DFT results

formula & space group & case & theory & result & expt. \\
\hline
In₂Ga₅N₇ & I4̄m2 & - & SevenNet-0+D3(BJ) (machine-learned potential) & bulk modulus 165 GPa & - \\
AgAuS & Fddd & +2.4% biaxial strain in the (001) plane, other dimensions held & PBEsol & energy relative to the unstrained cell 10.35 meV/atom; mean in-plane stress, positive in tension 3.292 GPa & - \\
AgTlZn₂H₆ & P4/mmm & under 5 GPa & r2SCAN & calculated band gap 0.00 eV & - \\
germanium monosulfide & F4̄3m & - & LDA & volume 25.9 Å³ per atom & GeS (Pnma): volume = 20.48 Å³/atom (diffraction) \\